Crystal, Symmetry, Case, Functional, Remark, Result, experiment
GaBPSb, #8, "point defect Ge_P (next to 1 B), 1 in 6", r2SCAN, -, lattice constant a 19.66 Å; lattice constant b 3.728 Å; lattice constant c 6.665 Å; mean distance from the doped site to its nearest neighbour 2.045 Å; change in volume per atom 0.886 %, -
SrPtCu₄, #187, "point defect Au_Cu (6-fold site), 1 in 24", r2SCAN, -, lattice constant a 5.265 Å; lattice constant c 4.109 Å; mean distance from the doped site to its 6 nearest neighbours 2.588 Å; change in volume per atom 1.271 %, -
IrCo₂Ni, #123, "point defect Rh_Co, 1 in 16", r2SCAN, -, lattice constant a 3.601 Å; lattice constant c 3.685 Å; mean distance from the doped site to its 12 nearest neighbours 2.594 Å; change in volume per atom 0.801 %, -
Ti2MoCo, P4/mmm, -, r2SCAN, -, lattice constant a 3.077 Å; lattice constant c 6.136 Å; density 7.164 g/cm³; mean distance to the nearest neighbour 2.649 Å; mean distance from Co to its 8 nearest neighbours 2.635 Å, -
Sc₂AsSb, #123, -, r2SCAN, -, lattice constant a 4.024 Å; lattice constant c 5.695 Å; density 5.161 g/cm³; mean distance to the nearest neighbour 2.845 Å; shortest distance between two atoms 2.845 Å, -
Sr₃Ta₂O₈, #166, -, HSE06, -, lattice constant a 5.989 Å; lattice constant c 20.00 Å; density 6.037 g/cm³; mean distance to the nearest neighbour 1.987 Å; mean distance from Ta to its 4 nearest neighbours 1.847 Å, -
ZnV2O4, I41/amd, "Ga substituting for V, 1 in 8", PBEsol, -, lattice constant a 5.858 Å; lattice constant c 8.330 Å; mean distance from the doped site to its 6 nearest neighbours 1.990 Å; change in volume per atom 0.034 %, -
orthorhombic ZnSiN₂, #33, "point defect Co_Zn, 1 in 8", HSE06, -, lattice constant a 5.239 Å; lattice constant b 6.269 Å; lattice constant c 5.016 Å; mean distance from the doped site to its 4 nearest neighbours 2.049 Å; change in volume per atom 0.010 %, -
CdZn4Se2Te3, Cm, -, HSE06, -, lattice constant a 22.19 Å; lattice constant b 4.283 Å; lattice constant c 6.061 Å; density 5.477 g/cm³; mean distance to the nearest neighbour 2.563 Å; β of the conventional cell 105.7 °, -
Ra₂MgSb₂, #72, "point defect Sn_Sb, 1 in 12", HSE06, -, lattice constant a 7.615 Å; lattice constant b 14.72 Å; lattice constant c 7.215 Å; mean distance from the doped site to its 2 nearest neighbours 2.929 Å; change in volume per atom 0.436 %, -
high-pressure clinoenstatite (MgSiO₃), -, "point defect H_O (4-fold site), 1 in 24", HSE06, -, lattice constant a 9.552 Å; lattice constant b 8.851 Å; lattice constant c 5.005 Å; change in volume per atom 1.152 %, -
BaTa₂O₆, #162, -, HSE06, -, lattice constant a 5.347 Å; lattice constant c 5.692 Å, -
BaB₂GeO₆, #148, "point defect N_O, 1 in 24", HSE06, -, lattice constant a 4.852 Å; lattice constant c 17.36 Å; mean distance from the doped site to its nearest neighbour 1.429 Å; change in volume per atom 0.634 %, -
Ba₅NbN₄F₂, #38, -, r2SCAN, -, lattice constant a 7.936 Å; lattice constant b 10.39 Å; lattice constant c 6.358 Å, -
CaTi₃Bi₄, #69, -, r2SCAN, -, lattice constant a 5.938 Å; lattice constant b 10.38 Å; lattice constant c 25.31 Å, -
Al₄CO₄, #36, -, r2SCAN, -, lattice constant a 5.735 Å; lattice constant b 8.533 Å; lattice constant c 9.090 Å; density 2.746 g/cm³; mean distance to the nearest neighbour 1.799 Å; shortest distance between two atoms 1.748 Å, "a = 5.76, b = 8.537, c = 9.121 Å (diffraction, on the paper's own axes)"
SrAg₂SeTe, #156, -, HSE06, -, lattice constant a 4.588 Å; lattice constant c 7.487 Å; density 6.203 g/cm³; mean distance to the nearest neighbour 2.875 Å; shortest distance between two atoms 2.788 Å, -
quadruple perovskite CaCu₃Mn₄O₁₂, #204, "point defect Fe_Mn, 12.5% Fe", r2SCAN, -, lattice constant a 7.233 Å; mean distance from the doped site to its 6 nearest neighbours 1.961 Å; change in volume per atom 0.752 %, -
KNaTa₂O₆, #225, "point defect Ba_K, 1 in 4", r2SCAN, -, lattice constant a 7.964 Å; mean distance from the doped site to its 12 nearest neighbours 2.802 Å; change in volume per atom 1.071 %, -
Ni₂Ge, #194, "point defect Mn_Ge, 1 in 12", r2SCAN, -, lattice constant a 3.988 Å; lattice constant c 5.024 Å; mean distance from the doped site to its 11 nearest neighbours 2.547 Å; change in volume per atom 0.216 %, -
GaS, #166, "point defect Mo_S, 1 in 14", r2SCAN+rVV10, -, lattice constant a 3.607 Å; lattice constant c 22.09 Å; mean distance from the doped site to its 3 nearest neighbours 2.638 Å; change in volume per atom -3.984 %, -
TiW, #139, "point defect Ta_Ti (14-fold site), 1 in 16", r2SCAN, -, lattice constant a 4.504 Å; lattice constant c 12.81 Å; mean distance from the doped site to its 14 nearest neighbours 2.950 Å; change in volume per atom 0.301 %, -
Cd₅HgS₂Te₄, #156, -, r2SCAN, -, lattice constant a 4.488 Å; lattice constant c 21.92 Å, -
Pt₃Bi₄Te₂, #157, -, r2SCAN, -, lattice constant a 7.125 Å; lattice constant c 5.531 Å; density 11.45 g/cm³; mean distance to the nearest neighbour 2.723 Å; shortest distance between two atoms 2.687 Å, -
Cs₂SiF₆, #225, -, r2SCAN, -, lattice constant a 8.885 Å, a = 8.88 Å (K2PtCl6 type)
InCu₇O₄, #12, -, r2SCAN, -, lattice constant a 6.384 Å; lattice constant c 9.055 Å; β of the conventional cell 99.99 °, -
TiPt₈, #139, "point defect Au_Pt (next to 11 Pt and 1 Ti), 6.25% Au", r2SCAN, -, lattice constant a 8.386 Å; lattice constant c 3.911 Å; mean distance from the doped site to its 12 nearest neighbours 2.820 Å; change in volume per atom 0.816 %, -
Rh₄ZnGe₂, #123, "point defect Li_Zn, 1 in 4", r2SCAN, -, lattice constant a 4.129 Å; lattice constant c 5.825 Å; mean distance from the doped site to its 8 nearest neighbours 2.551 Å; change in volume per atom -0.796 %, -
ScAgZnAl, #216, "point defect Sn_Al, 1 in 8", r2SCAN, -, lattice constant a 6.498 Å; mean distance from the doped site to its 8 nearest neighbours 2.912 Å; change in volume per atom 1.424 %, -
BaTiAs2O8, C2/m, "Ge substituting for As, 1 in 8", HSE06, -, lattice constant a 8.549 Å; lattice constant b 5.456 Å; lattice constant c 7.782 Å; mean distance from the doped site to its 4 nearest neighbours 1.748 Å; change in volume per atom 0.600 %, -
MgYAg₆, #12, -, r2SCAN, -, lattice constant a 9.374 Å; lattice constant b 4.243 Å; lattice constant c 8.456 Å; β of the conventional cell 116.6 °, -
PtNiO₂, #166, -, PBEsol, not the ground state, lattice constant a 2.847 Å; lattice constant c 17.86 Å; density 11.35 g/cm³; mean distance to the nearest neighbour 1.939 Å; shortest distance between two atoms 1.929 Å, -